crystal; space group; case; method; remark; result; lab value
ScNiAl; P63/mmc; -; HSE06; -; density of states within about 0.2 eV of the Fermi level 0.398 states/eV per atom; -
orthorhombic CsCdCuSe2; Cmme, No. 67; -; PBEsol; -; formation energy -0.65 eV per atom; -
rhombohedral Ga4AlN2As3; R3m, No. 160; -; HSE06; -; volume 17.9 Å³ per atom; -
monoclinic TiMoReS6; Cm, No. 8; at 1.5 GPa; r2SCAN+D3(BJ); -; volume 17.4 Å³ per atom; -
Au2HgCl2Br2; C2; -; r2SCAN; -; mean electron effective mass 0.43 electron masses; -
Ga2Al3N5; I4/mmm; +3.6% shear strain between [110] and [001]; HSE06; -; calculated band gap 3.24 eV; Ga2Al3N5 (alloy, P63mc): band gap = 5.0 eV (film, 10 K, band-edge photoluminescence peak)
YAuIn; P-62m; on the lattice of YPdIn; PET-MAD-S 1.6 (machine-learned potential); without LO-TO splitting; highest zone-center phonon frequency 182 cm⁻¹; -
trigonal Al2B6N5P3; P3m1, No. 156; -1.5% biaxial strain in the (0001) plane; PBEsol; -; calculated band gap 0.00 eV; -
orthorhombic TiVW2; Cmmm, No. 65; -; MACE-MPA-0 (machine-learned potential); -; lowest optical phonon at the zone centre (negative if imaginary) 80.98 cm⁻¹; -
L12 VRh3; -; +1.5% uniaxial strain along [111], other dimensions held; MACE-MPA-0 (machine-learned potential); without LO-TO splitting; highest zone-center phonon frequency 201 cm⁻¹; -
tetragonal Cs2TiBr5I; I4mm, No. 107; +1% biaxial strain in the (110) plane; PBEsol; without LO-TO splitting; highest zone-center phonon frequency 255 cm⁻¹; -
rhombohedral AgSn2Sb; R-3m, No. 166; -; PBEsol; -; "elastic constant C13 57.47 GPa; elastic constant C33 70.10 GPa; elastic constant C44 39.89 GPa; Drude plasma energy (mean over directions) 7.386 eV; Drude plasma energy (in the basal plane) 7.064 eV; Drude plasma energy (along c) 7.992 eV"; -
tetragonal BeZnGe2As4; I-4, No. 82; -; HISS; -; volume 20.9 Å³ per atom; -
Mg2PbSe2S; C2/m; -; MACE-MPA-0+D3(BJ) (machine-learned potential); -; "highest zone-centre vibration of the computed cell 313.6 cm⁻¹; energy of mixing from Mg2PbS3 and Mg2PbSe3 in the P-3m1 structure 2.952 meV/atom"; -
ZrTaSnS6; P3m1; -; SOGGA; -; density of states within about 0.2 eV of the Fermi level 0.284 states/eV per atom; -
orthorhombic ordered Mg0.75Hg0.25Se; Cmmm, No. 65; -; HSE06; -; formation energy -1.03 eV per atom; -
tetragonal PtCu2Zn3; P4/mmm, No. 123; -; PBEsol; without LO-TO splitting; highest zone-center phonon frequency 216 cm⁻¹; -
W2V2CN3; Pm; -; HISS; -; density of states within about 0.2 eV of the Fermi level 0.169 states/eV per atom; -
tetragonal TaGa2; P4/mmm, No. 123; -; HSE06; doubtful: it includes the strain energy of another functional's geometry; formation energy -0.10 eV per atom; -
monoclinic ordered Sn0.5Ge1.5C; Cm, No. 8; at 8 GPa; PBEsol+SOC; -; density of states within about 0.2 eV of the Fermi level 0.259 states/eV per atom; -
triclinic Be2Zn3CdS4Te2; P1, No. 1; -; r2SCAN; -; static dielectric constant 9.7; -
rhombohedral SrIrZn2; R3m, No. 160; -; SevenNet-l3i5 (machine-learned potential); -; formation energy -0.37 eV per atom; -
tetragonal indium; I4/mmm, No. 139; +1.6% uniaxial strain along [110]; r2SCAN; -; volume 26.4 Å³ per atom; unstrained In (I4/mmm): volume = 26.14 Å³/atom (diffraction)
Cs2Pb2O3; I213; -; LDA; -; formation energy -1.50 eV per atom; -
LiZn2AlO4; I-42m; -; r2SCAN+D4; -; formation energy -2.35 eV per atom; -
rhombohedral hafnium indium carbide; R3m, No. 160; -; r2SCAN; without LO-TO splitting; highest zone-center phonon frequency 600 cm⁻¹; -
Sc2TiN2; Immm; -; r2SCAN; -; "electron-phonon coupling constant λ 0.450; electrons' mean free path at 300 K 4.398 nm"; -
hexagonal RbAlPH; P6_3mc, No. 186; -; LDA; -; mean electron effective mass 0.43 electron masses; -
cubic VW; Pm-3m, No. 221; -; HSE06; -; density of states within about 0.4 eV of the Fermi level 0.737 states/eV per atom; -
tetragonal AgCuIn2Se4; I-4, No. 82; +4.5% shear strain between [001] and [100]; HISS; -; calculated band gap 1.28 eV; AgCuIn2Se4 (alloy, I-42d): band gap = 1.14 eV (film, optical absorption)
RuPtP; F-43m; -; r2SCAN; -; "density 12.55 g/cm³; mean distance to the nearest neighbour 2.413 Å; lattice constant a 5.574 Å; mean distance from the Pt site to its 4 nearest neighbours 2.413 Å"; -
CrAsSiO; P4/nmm; -; CHGNet 0.3.0 (machine-learned potential); doubtful: it relaxed to a cell whose proportions differ from the given one's by over 8%; lowest optical phonon at the zone centre (negative if imaginary) -56.64 cm⁻¹; -